| crystal | symmetry | case | method | volume [Å³ per atom] | measured |
|---|---|---|---|---|---|
| FeTi2S2Se2 | C2/m | at 5 GPa | PBEsol | 15 | - |
| SiTi | Fm-3m | -1% (001) biaxial strain | PET-MAD-S 1.6 (machine-learned potential) | 16 | - |
| zinc-blende AlAs | - | - | PET-MAD-S 1.6 (machine-learned potential) | 23 | volume 22.67 Å³/atom (diffraction) |
| Y2NF2Br | P-6m2 | at 3 GPa | PET-OMAD-S (machine-learned potential) | 17 | - |